| crystal | symmetry | system | method | bulk modulus [GPa] | experiment |
|---|---|---|---|---|---|
| beta′-molybdenum trioxide | - | - | r2SCAN+U | 35 | - |
| ScPd₄AuGe | #123 | - | r²SCAN | 157 | - |
| LuAu₄ | #87 | - | GGA-PBE | 121 | - |
| calcium tungstate | #141 | - | r²SCAN | 81 | CaWO4 (I41/a): bulk modulus = 78 GPa |
| Zn₂Be₃Si₅N₁₀ | #1 | - | r²SCAN | 221 | - |
| V₅SnC₃ | #31 | - | GGA-PBE | 195 | - |
| Li2Mn5Ga5 | P4/mmm | - | r²SCAN | 61 | - |
| YAu₆In | #25 | - | GGA-PBE | 106 | - |
| Cu3Ru4O12 | Im-3 | - | r²SCAN | 241 | - |
| TaFe3B2 | P6/mmm | no spin | GGA-PBE | 283 | - |
| Sc₃PtAu₂In₃ | #189 | ISPIN = 1 | r²SCAN | 109 | - |
| CuAl2-type dimolybdenum boride | - | - | GGA-PBE | 292 | bulk modulus = 310 GPa (powder, XRD in a diamond anvil cell to 40 GPa) |